First-principles data

MgN₄Sc₄ (I4/m); r2SCAN meta-GGA; cell volume per atom: 13 Å³ per atom
CoCs₂O₄ (Pnma); r2SCAN meta-GGA; cell volume per atom: 21 Å³ per atom
Sc5As4S2 (C2/m); r2SCAN meta-GGA; cell volume per atom: 21 Å³ per atom
Au₁₁Mg₆ReSc₆Sn₁₂ (Pm); r2SCAN meta-GGA; cell volume per atom: 22 Å³ per atom
BeN₂W (Pnnm); r2SCAN meta-GGA; cell volume per atom: 9 Å³ per atom
Ni₃O₄ (Cmmm); HSE06 hybrid DFT; cell volume per atom: 10 Å³ per atom
CdGe₂Hg₂MgP₈Si₂ (P4̄); r2SCAN meta-GGA; cell volume per atom: 22 Å³ per atom
SiC (P-6m2); HSE06 hybrid DFT; cell volume per atom: 10 Å³ per atom [measured: SiC (R3m): volume = 10.33 Å³/atom (diffraction)]
Ir₂Ru (P6₃/mmc); r2SCAN meta-GGA; cell volume per atom: 14 Å³ per atom
NaBaZrTaO6 (P4/nmm); r2SCAN meta-GGA; cell volume per atom: 14 Å³ per atom
Al₂InSb₃ (C222); r2SCAN+rVV10; cell volume per atom: 31 Å³ per atom
CuGa₂LiS₆Si₆Zn₂ (C2/m); r2SCAN+rVV10; cell volume per atom: 20 Å³ per atom